Calculated properties

r2SCAN run on AuPt (space group Pmma, orthorhombic) finished: density of states within about 0.2 eV of the Fermi level = 0.671 states/eV per atom, mean Fermi velocity = 5.029 10⁵ m/s
HSE06 run on BaScPd2Ga2 (space group P-3m1), on the lattice of BaYPd2Ga2 finished: density of states within about 0.2 eV of the Fermi level = 0.671 states/eV per atom
r2SCAN run on CTi2 (space group P-3m1, trigonal) finished: density of states within about 0.2 eV of the Fermi level = 0.702 states/eV per atom, mean Fermi velocity = 2.681 10⁵ m/s
r2SCAN run on PtSnTe4 (space group P2/m, monoclinic) finished: density of states within about 0.2 eV of the Fermi level = 0.415 states/eV per atom
OFR2 run on Ti3RuAl3Sn2 (space group P-62m) finished: density of states within about 0.2 eV of the Fermi level = 0.706 states/eV per atom
AM05 run on IrNiW2 (space group P4/mmm, tetragonal) finished: density of states within about 0.2 eV of the Fermi level = 0.592 states/eV per atom, mean Fermi velocity = 4.524 10⁵ m/s
PBEsol run on Hf2Mo2V (space group R-3m, rhombohedral) finished: density of states within about 0.2 eV of the Fermi level = 1.100 states/eV per atom, shear modulus (Hill average) = 50.81 GPa, Young's modulus (Hill average) = 138.0 GPa, elastic constant C11 = 218.9 GPa, elastic constant C12 = 127.3 GPa, elastic constant C13 = 125.7 GPa
HISS run on Ga2NAs (space group P3m1), +1% biaxial strain in the (0001) plane, other dimensions held finished: density of states within about 0.2 eV of the Fermi level = 0.066 states/eV per atom, energy relative to the unstrained cell = 2.649 meV/atom, mean in-plane stress, positive in tension = 2.542 GPa
LDA run on MgLaPd2Si (space group I-4m2) finished: density of states within about 0.2 eV of the Fermi level = 0.619 states/eV per atom
LDA run on Co2Ge2TiZn (space group P-3m1, trigonal) finished: density of states within about 0.2 eV of the Fermi level = 0.690 states/eV per atom
PBEsol run on Pd finished: density of states within about 0.2 eV of the Fermi level = 2.200 states/eV per atom, mean Fermi velocity = 2.977 10⁵ m/s, Drude plasma energy (mean over directions) = 7.483 eV, resistivity times mean free path, ρλ (mean over directions) = 4.056 10⁻¹⁶ Ω m²; vs experimental value: plasma energy = 5.46 eV (Drude fit by eye to infrared optical constants)
r2SCAN-L run on Fe3V (space group Pm-3m, cubic), under uniaxial strain of -0.5% in the [111] direction (remark: doubtful) finished: density of states within about 0.2 eV of the Fermi level = 1.007 states/eV per atom, mean Fermi velocity = 2.300 10⁵ m/s, spin polarisation near the Fermi level = -83.08 %, largest spin moment on one atom = 2.146 μB, energy relative to the unstrained cell = -0.514 meV/atom, uniaxial stress, positive in tension = 1.302 GPa
PBEsol run on AlHg3Zn2 (space group Cmmm, orthorhombic) finished: density of states within about 0.2 eV of the Fermi level = 0.293 states/eV per atom
HSE12s+SOC run on Cu2Ge2ScY (space group P3m1, trigonal), at the lattice parameters of YScAu2Ge2 finished: density of states within about 0.2 eV of the Fermi level = 0.130 states/eV per atom
PBEsol run on MoSi4Ti2Zr (space group Pm, monoclinic) finished: density of states within about 0.2 eV of the Fermi level = 0.621 states/eV per atom, shear modulus (Hill average) = 95.64 GPa, Young's modulus (Hill average) = 241.5 GPa, Poisson's ratio (Hill average) = 0.263, longitudinal speed of sound in a polycrystal = 7.379 km/s, transverse speed of sound in a polycrystal = 4.185 km/s
WC run on TiCu3 (space group P4/mmm) finished: density of states within about 0.2 eV of the Fermi level = 0.683 states/eV per atom, mean Fermi velocity = 4.450 10⁵ m/s
r2SCAN run on LaSi6Y2 (space group R-3m, rhombohedral) finished: density of states within about 0.2 eV of the Fermi level = 0.592 states/eV per atom
r2SCAN run on LiSiSr2 (space group Amm2, orthorhombic) finished: density of states within about 0.2 eV of the Fermi level = 0.730 states/eV per atom, mean Fermi velocity = 2.709 10⁵ m/s, Drude plasma energy (mean over directions) = 2.459 eV, resistivity times mean free path, ρλ (mean over directions) = 25.44 10⁻¹⁶ Ω m²
LDA+SOC run on Ga (space group Cmcm), at 6 GPa finished: density of states within about 0.2 eV of the Fermi level = 0.333 states/eV per atom, mean Fermi velocity = 14.18 10⁵ m/s
PBEsol+D3(BJ)+U run on AuCuDy2 (space group Fm-3m, cubic) finished: density of states within about 0.2 eV of the Fermi level = 4.093 states/eV per atom, mean Fermi velocity = 0.798 10⁵ m/s, spin polarisation near the Fermi level = -87.88 %, largest spin moment on one atom = 4.788 μB
TM run on CuIn2O4 (space group I4/mmm, tetragonal) finished: density of states within about 0.2 eV of the Fermi level = 0.205 states/eV per atom
r2SCAN run on CuMgTiZn (space group F-43m, cubic), biaxial ε_∥ = +3%, (110) plane finished: density of states within about 0.2 eV of the Fermi level = 0.512 states/eV per atom, mean Fermi velocity = 4.323 10⁵ m/s, energy relative to the unstrained cell = 17.26 meV/atom, mean in-plane stress, positive in tension = 5.681 GPa
SOGGA run on Ga3PtSi2Y3 (space group P-62m, hexagonal) finished: density of states within about 0.2 eV of the Fermi level = 0.414 states/eV per atom
r2SCAN run on Cu2Nb3 (space group I4/mmm, tetragonal) finished: density of states within about 0.2 eV of the Fermi level = 0.586 states/eV per atom, Drude plasma energy (mean over directions) = 4.974 eV, Drude plasma energy (in the basal plane) = 5.239 eV, resistivity times mean free path, ρλ (mean over directions) = 10.42 10⁻¹⁶ Ω m², resistivity times mean free path, ρλ (in the basal plane) = 9.027 10⁻¹⁶ Ω m², resistivity times mean free path, ρλ (along c) = 15.07 10⁻¹⁶ Ω m²
PBEsol run on CHf2N3Ti2 (space group Pmmm, orthorhombic), at the lattice parameters of Hf2Zr2CN3 finished: density of states within about 0.2 eV of the Fermi level = 0.381 states/eV per atom
rSCAN run on Al3Co2 (space group I4/mmm, tetragonal) finished: density of states within about 0.2 eV of the Fermi level = 0.267 states/eV per atom, spin polarisation near the Fermi level = 53.99 %, largest spin moment on one atom = 0.746 μB
vdW-DF-cx run on Co4HfIr (space group F-43m, cubic) finished: density of states within about 0.2 eV of the Fermi level = 1.323 states/eV per atom, spin polarisation near the Fermi level = -65.66 %, largest spin moment on one atom = 1.403 μB
mBEEF run on ordered PdIn0.5Al0.5 (space group P6_3/mmc, hexagonal) finished: density of states within about 0.2 eV of the Fermi level = 0.296 states/eV per atom, energy relative to the P4/mmm structure = 54.31 meV/atom
PBEsol run on GeHf2N (space group P6_3/mmc, hexagonal), at the lattice parameters of Ti2GeN finished: density of states within about 0.2 eV of the Fermi level = 0.285 states/eV per atom
LDA+SOC run on CNbSiW (space group Pmm2, orthorhombic) finished: density of states within about 0.2 eV of the Fermi level = 0.477 states/eV per atom, mean Fermi velocity = 3.741 10⁵ m/s
HSE06 run on Au3Mg2Sc2Zn (space group P-4m2, tetragonal) finished: density of states within about 0.2 eV of the Fermi level = 0.425 states/eV per atom
r2SCAN+SOC run on Ag3Pt (space group Pm-3m, cubic), biaxial ε_∥ = -1%, (111) plane finished: density of states within about 0.2 eV of the Fermi level = 0.298 states/eV per atom, mean Fermi velocity = 9.035 10⁵ m/s, energy relative to the unstrained cell = 2.366 meV/atom, mean in-plane stress, positive in tension = -2.397 GPa